DFT results

[Stillinger-Weber (force field)] Hg2ZnSeTe2 (Imm2) (remark: without LO-TO splitting): maximum zone-center phonon frequency (no LO-TO splitting) = 292 cm-1
[PET-MAD-S 1.6 (machine-learned potential)] WRuO4 (Cmmm) (remark: without LO-TO splitting): maximum zone-center phonon frequency (no LO-TO splitting) = 718 cm-1
[MACE-MPA-0 (machine-learned potential)] WMoN2 (P3m1) (remark: without LO-TO splitting): maximum zone-center phonon frequency (no LO-TO splitting) = 539 cm-1
[CHGNet 0.3.0+D3(BJ) (machine-learned potential)] 2H-lead diiodide, atomically thin sheet, 1-layer (remark: without LO-TO splitting): maximum zone-center phonon frequency (no LO-TO splitting) = 91 cm-1
[PET-OMAD-S (machine-learned potential)] MoGeSi (I4mm) (remark: without LO-TO splitting): maximum zone-center phonon frequency (no LO-TO splitting) = 346 cm-1
[PBE] GeSi3C3Sn (P3m1) (remark: without LO-TO splitting): maximum zone-center phonon frequency (no LO-TO splitting) = 782 cm-1
[SevenNet-l3i5 (machine-learned potential)] In4GaPAs4 (R3m) (remark: without LO-TO splitting): maximum zone-center phonon frequency (no LO-TO splitting) = 331 cm-1
[PET-MAD-S 1.6 (machine-learned potential)] Pb5S4Se (C2/m) (remark: without LO-TO splitting): maximum zone-center phonon frequency (no LO-TO splitting) = 215 cm-1
[PET-OMAD-S (machine-learned potential)] Sc2In3AlN6 (C2/m) (remark: without LO-TO splitting): maximum zone-center phonon frequency (no LO-TO splitting) = 591 cm-1
[SevenNet-0 (machine-learned potential)] RuPd2NiGe2 (P4/nmm) (remark: without LO-TO splitting): maximum zone-center phonon frequency (no LO-TO splitting) = 306 cm-1
[SevenNet-0 (machine-learned potential)] Hg2Zn3SeTe4 (Imm2) (remark: without LO-TO splitting): maximum zone-center phonon frequency (no LO-TO splitting) = 173 cm-1
[rev-vdW-DF2] boron nitride (P-6m2) (remark: without LO-TO splitting): maximum zone-center phonon frequency (no LO-TO splitting) = 1345 cm-1; vs measured: BN (hexagonal, AA' stacking, P63/mmc): highest zone-centre phonon = 1366 cm⁻¹ (Raman spectroscopy)